Compound & Space group & Case & Functional & Remark & Result & lab value \\
\hline
Mg$_2$Rh$_4$AlSi & P4/mmm & - & GGA-PBEsol & without LO-TO splitting & highest optical phonon frequency at Γ 401 cm⁻¹ & - \\
AsP$_3$Te$_6$ & Pm & - & r2SCAN+D3(BJ) & - & density ρ 5.702 g/cm³; a 6.925 angstrom; lattice constant b 3.940 angstrom; lattice constant c 10.14 angstrom; conventional-cell β 100.9 ° & - \\
silver indium telluride (AgInTe$_2$) & R3m & - & GGA-PBEsol & doubtful; metallic, and in good metals electrons carry most of the heat; the lattice part leaves out scattering by electrons, so may be too high & lattice thermal conductivity κ$_L$ along c at 300 K 1.548 W/(m·K) & AgInTe2 (I-42d): thermal conductivity = 1.57 W/(m K) (polycrystal, 295 K, less the electrons' part, laser flash) \\
BaAs2Te4 & R-3m & - & LDA & - & lowest optical phonon frequency at Γ (imaginary shown as negative) 40.58 cm⁻¹ & - \\
Li$_4$HgP$_2$ & R$\bar{3}$m & - & GGA-PBEsol & without LO-TO splitting & highest optical phonon frequency at Γ 409 cm⁻¹ & - \\
TiMo$_4$AlC$_2$ & P$\bar{6}$m2 & keeping the TiNb$_4$AlC$_2$ lattice & r2SCAN+SOC & - & density of states within about 0.2 eV of the Fermi energy 0.655 states/eV per atom & - \\
NbZr$_3$N$_4$ & Pmmm & keeping the HfZr$_3$N$_4$ lattice & r²SCAN & - & density of states within about 0.2 eV of the Fermi energy 0.361 states/eV per atom & - \\
Ga2AsPS6Se2 & P1 & - & GGA-PBEsol & - & E$_{form}$ -0.3 eV atom⁻¹ & - \\